First-principles data

- FeO4P (Cmcm): DFT-r2SCAN (remark: not the ground state) average volume per atom 10.7 Å³/atom [observed: FeO4P (P3121): volume = 13.66 Å³/atom (293 K, diffraction)]
- cristobalite-type GaO4P (C2221): DFT-PBE average volume per atom 14.9 Å³/atom [observed: volume = 13.89 Å³/atom (diffraction)]
- AgCs3O (P63/mmc), (10-10) biaxial strain, ε = -1%: DFT (LDA) average volume per atom 34.7 Å³/atom
- N2NbTi (P-6m2), +3% [0001] uniaxial strain: DFT-PBEsol average volume per atom 10.1 Å³/atom
- Cd2SeTe (Pmc21): DFT-PBEsol average volume per atom 31.1 Å³/atom
- antifluorite PRh2: DFT-PBE average volume per atom 14.4 Å³/atom [observed: volume = 13.90 Å³/atom (diffraction)]
- CdO2Sn (P4/nmm): optB88-vdW average volume per atom 17.5 Å³/atom
- Hf5N8Si (R-3m), pressurized to 5 GPa: DFT-PBEsol average volume per atom 11.9 Å³/atom